formula  symmetry  case  method  remark  calculated smallest valence-to-conduction band gap at the same k-point [eV]  experiment
glaserite-type K3NaCr2O8  -  uniaxially strained by -1% along [0001]  r²SCAN  -  3.116  -
osmium sesquisilicide  Pbcn, #60  +3% biaxial strain parallel to (001), zero out-of-plane strain  PBE0@PBE  -  2.490  unstrained Os2Si3 (Pbcn): band gap 2.3 eV (direct, approximate)
MgHgSe2  P-4m2, #115  -  DFT-LDA  -  0.351  -
iron(III) bromide  R-3, #148  +2.4% equibiaxial strain in (0001)  LDA+U  -  1.182  -
SiGe  P3m1  +3.6% uniaxial strain along [11-20]  PBE0  -  1.384  -
Mg2H2O3  -  isolated sheet, +3% in-plane biaxial strain  HSE06@PBE  -  4.274  -
AlBN2  P-3m1, #164  -  HSE06@PBE  -  3.446  -
WMoTe4  P-6m2  -  GW (G0W0 from PBE)  -  1.276  -
rock-salt calcium selenide  -  uniaxially strained by +2.4% along [111]  GGA-PBEsol  -  2.775  unstrained CaSe (NaCl type, Fm-3m): smallest direct gap 4.9 eV (single crystal, 2 K, direct gap at X point)
Rb4PtPdC4  P-3m1, #164  -  revPBE  -  1.445  -
Cu2AlGaO4  P-3m1  -3% biaxial strain in the (0001) plane  HSE  -  3.878  -
MgCd2ZnO4  P3m1, #156  -  HSE06@PBE  -  1.480  -
half-Heusler YPdBi  F-43m  -  GGA-PBEsol  doubtful: the gap is so narrow that the bands may be crossed or inverted  0.032  band gap 0.1 eV (4.6 K, scanning tunnelling spectroscopy)
strontium magnesium tungstate  I4/m, #87  -2% equibiaxial strain in (001)  PBE0  -  5.249  unstrained Sr2MgWO6 (I4/m): optical gap 3.6 eV (onset of absorption, approximate)
rhombohedral double perovskite Ba2BiTaO6  -  +2% biaxial strain parallel to (0001), zero out-of-plane strain  HSE06@PBE  -  3.724  Ba2BiTaO6 (R-3): band gap 3.2 eV (film, 40 nm, optical absorption)
potassium lead tribromide  Pm-3m, #221  at a pressure of 2 GPa  r²SCAN  -  1.644  -